DFT results

Crystal & Symmetry & Case & Method & Mean atomic volume [Å3/atom] & experimental value \\
\hline
wurtzite CdSe & P63mc & - & PET-MAD-S 1.6+D3(BJ) (machine-learned potential) & 28.3 & volume = 28.05 Å³/atom (diffraction) \\
HfTa2TiO8 & Pm & at 8 GPa & PBEsol & 11.2 & - \\
rhombohedral Zr$_{5}$C$_{2}$N$_{3}$ & R$\bar{3}$m & +1.5% (0001) biaxial strain & PET-OMAD-S (machine-learned potential) & 12.4 & - \\
orthorhombic WPtSi & Pnma & - & PBEsol & 14.3 & - \\
orthorhombic AuSn$_{8}$Sb & C222 & under an applied pressure of 2 GPa & PBE & 27.2 & - \\
orthorhombic W$_{2}$MoO$_{9}$ & Cmmm & +3% (001) biaxial strain & PET-OMat-S (machine-learned potential) & 16.4 & - \\
LuLa6Ni3 & P63mc & - & PBE & 27.7 & - \\
K2NiF4-type dicalcium silicate & I4/mmm & -1% (110) biaxial strain & rigid-ion Morse (force field) & 10.8 & unstrained Ca2SiO4 (P21/c): volume = 12.36 Å³/atom (diffraction) \\
trigonal GeBi$_{2}$Sb$_{2}$Te$_{7}$ & P3m1 & +1.5% (0001) biaxial strain & rev-vdW-DF2 & 32.9 & - \\
rhombohedral Ca$_{2}$PI & R$\bar{3}$m & uniaxially strained by -1.2% along [11$\bar{2}$0] & CHGNet 0.3.0 (machine-learned potential) & 30.1 & unstrained Ca2PI (R-3m): volume = 29.75 Å³/atom (diffraction) \\
trigonal HfSiCSn & P3m1 & - & MACE-MPA-0 (machine-learned potential) & 18.3 & - \\
HfVS4 & R-3m & - & PBE & 18.4 & - \\
alpha-quartz SiO2 & P3121 & +1% uniaxial strain along [0001] & PBEsol & 13.0 & unstrained SiO2 (P3121): volume = 12.56 Å³/atom (diffraction) \\
Co4Ti4Sn7 & I4/mmm & - & PBE & 17.5 & - \\
diamond-cubic Ge & Fd-3m & at 1.5 GPa & PET-MAD-S 1.6 (machine-learned potential) & 22.5 & Ge (Fd-3m) at ambient pressure: volume = 22.63 Å³/atom (298 K, diffraction) \\
orthorhombic Pb$_{2}$BiTaO$_{6}$ & Amm2 & -2.25% (001) biaxial strain & PET-OMat-S (machine-learned potential) & 18.1 & - \\